Computed values

| Compound | Space group | Functional | Remark | Highest optical phonon frequency at Γ [cm^-1] | experimental value |
|---|---|---|---|---|---|
| Mo3InLiO8 | P3m1 | r2SCAN+U | without LO-TO splitting | 791 | - |
| BiAsTe3 | P21/m | r2SCAN+rVV10 | without LO-TO splitting | 192 | - |
| Ti2BaO5 | Pnma | DFT (r2SCAN) | without LO-TO splitting | 905 | Ti2BaO5 (C2): highest zone-centre phonon = 881.5 cm⁻¹ (confocal Raman) |
| alpha-Fe2O3 | - | PBEsol+U | without LO-TO splitting | 633 | highest zone-centre phonon = 610 cm⁻¹ (corundum-type alpha, powder, Raman spectroscopy) |
| PdGe2 | Fm-3m | DFT (r2SCAN) | without LO-TO splitting | 169 | - |
| MnCa2O3 | Immm | r2SCAN+U | without LO-TO splitting | 446 | - |
| Cr2Rb2O7 | C2/c | DFT (r2SCAN) | without LO-TO splitting | 1009 | - |
| LiSbS2 | R-3 | DFT (r2SCAN) | without LO-TO splitting | 359 | - |
| rodolicoite (FePO4) | - | r2SCAN+U | without LO-TO splitting | 1161 | - |
| Cu2SnS3 | Cc | DFT (r2SCAN) | without LO-TO splitting | 354 | - |
| h-RuZrP | - | DFT (r2SCAN) | without LO-TO splitting | 361 | - |
| GaNaO2 | R-3m | DFT (r2SCAN) | without LO-TO splitting | 580 | - |
| GaIn3O6 | R-3 | DFT (r2SCAN) | without LO-TO splitting | 674 | - |
| SrMnSe2O6 | P21/c | r2SCAN+U | without LO-TO splitting | 820 | - |
| InYSr2S5 | Cmc21 | DFT (r2SCAN) | without LO-TO splitting | 369 | - |
| Ge2ON2 | Imm2 | DFT (r2SCAN) | without LO-TO splitting | 907 | - |
| VCl5 | P-1 | r2SCAN+rVV10 | without LO-TO splitting | 425 | - |
| SnBeAg2Se4 | I-4 | r2SCAN+rVV10 | without LO-TO splitting | 468 | - |
| InBa2O3Cl | P4/nmm | DFT (r2SCAN) | without LO-TO splitting | 575 | - |
| Cu2BiLaO2S2 | P4mm | DFT (r2SCAN) | without LO-TO splitting | 457 | - |
| Sr6YFeB6O18 | R-3 | r2SCAN+U | without LO-TO splitting | 1314 | - |
| CoNSe | C2/m | r2SCAN+U+rVV10 | without LO-TO splitting | 2389 | - |
| BaMoF5 | C2/c | r2SCAN+U | without LO-TO splitting | 557 | - |
| Co20V3B6 | Fm-3m | DFT (r2SCAN) | without LO-TO splitting | 592 | - |